Calculated properties

Compound; Symmetry; System; Theory; Result; expt.
Y-Rh-Au-Zn compound Y2Rh3AuZn2; P4/mmm, tetragonal; (112) surface; r²SCAN+rVV10; surface energy 1.46 J/m²; -
Cu2SeO6; P-1; -; r²SCAN+U; magnetic moment 0.00 μB per atom; -
lanthanum magnesium gallium oxide LaMg2GaO5; P2_1/c, monoclinic; -; r²SCAN; calculated least direct gap 4.15 eV; -
iron indium gallium oxide Fe6In7GaO21; P6_3/m, hexagonal; -; r²SCAN+U; "density 6.22 g/cm³; energy above competing phases 10 meV/atom"; -
strontium zirconium selenide Sr3ZrSe5; P2_1/c, monoclinic; -; r²SCAN; calculated band gap 1.73 eV; -
NiPtGeO5; Pnnm, orthorhombic; -; r²SCAN+U; "largest atomic moment 1.67 μB; magnetisation 0.00 T; lead of parallel spins over the best other order -8 meV per magnetic atom"; -
LaB3O6; C2/c; no spin; r²SCAN; volume 10.6 Å³ per atom; LaB3O6 (C2/c): volume 10.60 Å³/atom (diffraction)
zinc-blende BP; -; -; r²SCANh; "calculated least direct gap 4.19 eV; density 2.99 g/cm³; energy above competing phases -304 meV/atom"; "density 2.97 g/cm³ (sphalerite, theoretical (X-ray) density); BP (F-43m): smallest direct gap 4.25 eV (film, photo- and electroreflectance)"
MgB4O7; P6_122, hexagonal; -; r²SCAN; calculated band gap 7.93 eV; -
CoScVS4; Cm; -; r²SCAN+rVV10; "largest atomic moment 2.17 μB; magnetisation 0.00 T; lead of parallel spins over the best other order -109 meV per magnetic atom"; -
lanthanum titanium rhenium oxide La8Ti5ReO24; R-3, rhombohedral; -; r²SCAN+U; "shear modulus 74 GPa; Young's modulus 193 GPa"; -
lanthanum tin silicide LaSn3Si3; Pmma, orthorhombic; -; r²SCAN; magnetic moment 0.00 μB per atom; -